orthorhombic Pb4PtIr3O14 [No. 53] was studied in r²SCAN, where its average volume per atom equals 12 A^3/atom.
trigonal CaMgAlPN4 [No. 144] was studied in r²SCAN, where its average volume per atom equals 11 A^3/atom.
orthorhombic GaSi3C3N [No. 25] was studied in r²SCAN, where its average volume per atom equals 11 A^3/atom.
Within HSE, tetragonal Ga8Al7SbAs16 [No. 121] is found to have an average volume per atom of 24 A^3/atom.
Hf2ON2 [P1] was studied in r²SCAN, where its average volume per atom equals 13 A^3/atom.
tetragonal barium metatantalate (BaTa2O6) [No. 123] was studied in r²SCAN, where its average volume per atom equals 14 A^3/atom.
Within r²SCAN, hexagonal Ta4NbC5 [No. 194] is found to have an average volume per atom of 11 A^3/atom.
trigonal NaTi9Ta3C8O6 [No. 157] was studied in r²SCAN, where its average volume per atom equals 12 A^3/atom.
cubic Ca4Pb4FeAl3V4O24 [No. 215] was studied in HSE, where its average volume per atom equals 11 A^3/atom.
Within r2SCAN+D4, monoclinic LiB24N24 [No. 10] is found to have an average volume per atom of 9 A^3/atom.
Within r²SCAN, Ti2AgHg [P4/nmm] is found to have an average volume per atom of 18 A^3/atom.
monoclinic NdSm2Ta3O12 [No. 13] was studied in r²SCAN, where its average volume per atom equals 13 A^3/atom.
hexagonal TiAuAl [No. 194] was studied in r²SCAN, where its average volume per atom equals 16 A^3/atom.
Within r²SCAN, BaPbF6 [R-3m] is found to have an average volume per atom of 16 A^3/atom. As measured, BaPbF6 (R-3m) has a volume of 15.08 Å³/atom (diffraction).
orthorhombic Rh2BiSb [No. 31] was studied in r2SCAN+rVV10, where its average volume per atom equals 19 A^3/atom.
monoclinic ScTa2C3 [No. 12] was studied in r²SCAN, where its average volume per atom equals 11 A^3/atom.
monoclinic ZnGa5HfN7 [No. 8] was studied in r²SCAN, where its average volume per atom equals 12 A^3/atom.
Ga4SbAsP2 [I-4] was studied in r2SCAN+rVV10, where its average volume per atom equals 23 A^3/atom.
tetragonal Ti2Ir3 [No. 139] was studied in r²SCAN, where its average volume per atom equals 15 A^3/atom.
Within r²SCAN, tetragonal BaRh5P3 [No. 129] is found to have an average volume per atom of 18 A^3/atom.
cubic Sr8Al12SbO24I [No. 215] was studied in r²SCAN, where its average volume per atom equals 18 A^3/atom.
Within r2SCAN+U, rhombohedral TiVO3 [No. 148] is found to have an average volume per atom of 10 A^3/atom.
Within r2SCAN+rVV10, Na2Li7Mg3Au6In3Sn3 [P3m1] is found to have an average volume per atom of 18 A^3/atom.
orthorhombic VRhGa2 [No. 59] was studied in r²SCAN, where its average volume per atom equals 14 A^3/atom.
Within r²SCAN, trigonal HfTa16B4C15 [No. 164] is found to have an average volume per atom of 11 A^3/atom.
Within r2SCAN+rVV10, CsLaTe2 [C2/m] is found to have an average volume per atom of 43 A^3/atom.
tetragonal Y2Pd2O5 [No. 84] was studied in r²SCAN, where its average volume per atom equals 12 A^3/atom.
Within r2SCAN+rVV10, Cd27Te23Se4 [F-43m] is found to have an average volume per atom of 34 A^3/atom.
Within r²SCAN, monoclinic Hf2Zr2C3 [No. 12] is found to have an average volume per atom of 15 A^3/atom.
Within r²SCAN, rhombohedral Ta2Mo2O11 [No. 166] is found to have an average volume per atom of 16 A^3/atom.
monoclinic Ca7CuZn8O16 [No. 4] was studied in r2SCANh, where its average volume per atom equals 12 A^3/atom.
BaMo3O10 [P21/c] was studied in r²SCAN, where its average volume per atom equals 14 A^3/atom.